DFT results

CdO in Fm-3m / PET-MAD, harmonic, on a structure that the potential relaxed and DFT didn't (remark: without LO-TO splitting) / highest Γ-point phonon frequency: 273 cm⁻¹ [experimental value: highest zone-centre phonon = 262 cm⁻¹ (rocksalt, infrared measurements)]
VMoO5 in P4/n, on the r2SCAN+U+rVV10 structure / G0W0 from r2SCAN+U / computed E<sub>g</sub> (direct): 2.71 eV [experimental value: band gap = 1.6 eV (photoacoustic spectroscopy)]
Br<sub>3</sub>In in C2/m, monoclinic / r2SCAN+rVV10 / mean atomic volume: 31 Å³/atom [experimental value: volume = 30.33 Å³/atom (diffraction)]
Hg<sub>3</sub>Te<sub>4</sub>Tl<sub>2</sub> in C2/c, monoclinic / revPBE (remark: it relaxed far from the starting structure) / a: 14.206 Å / unit cell dimension b: 7.373 Å / unit-cell parameter c: 19.604 Å / interaxial angle β: 113.25 deg
B<sub>5</sub>BaKO<sub>9</sub> in P2<sub>1</sub>/c, monoclinic, using the r²SCAN-relaxed structure / DD-r2SCANH with spin-orbit coupling / computed band gap: 9.1 eV
Co<sub>2</sub>Na<sub>7</sub>O<sub>6</sub> in C2/c, monoclinic / AM05 (remark: in its own antiferromagnetic order) / net magnetization: 0.0 μB/atom
Ba<sub>3</sub>Bi<sub>2</sub>O<sub>9</sub>Te in P-3c1, trigonal / HSE06 / a: 6.196 Å / unit-cell parameter c: 14.834 Å [experimental value: a = 6.183, c = 14.864 Å (diffraction)]
O<sub>4</sub>WZn in P2/c, monoclinic / rev-vdW-DF2 / a: 4.692 Å / unit cell dimension b: 5.758 Å / unit-cell parameter c: 4.941 Å / interaxial angle β: 90.61 deg [experimental value: a = 4.699, b = 5.729, c = 4.937 Å (single crystal, 293 K, single-crystal X-ray diffraction, on the paper's own axes)]
LiGaS2 in Pna21 / HSE06 / mean atomic volume: 20 Å³/atom [experimental value: volume = 20.01 Å³/atom (diffraction)]
cubic double perovskite Ba<sub>2</sub>MgO<sub>6</sub>W, using the r²SCAN-relaxed structure / PBEsol-1/2 / computed E<sub>g</sub> (direct): 4.62 eV
uvarovite (Ca<sub>3</sub>Cr<sub>2</sub>O<sub>12</sub>Si<sub>3</sub>) / B3LYP / a: 12.091 Å [experimental value: a = 12.02 Å (garnet)]
rubidium-intercalated graphite (C<sub>8</sub>Rb) / PBEsol / a: 4.954 Å / unit cell dimension b: 8.581 Å / unit-cell parameter c: 22.267 Å [experimental value: a = 4.926, b = 8.532, c = 22.471 Å (X-ray diffraction, on the paper's own axes)]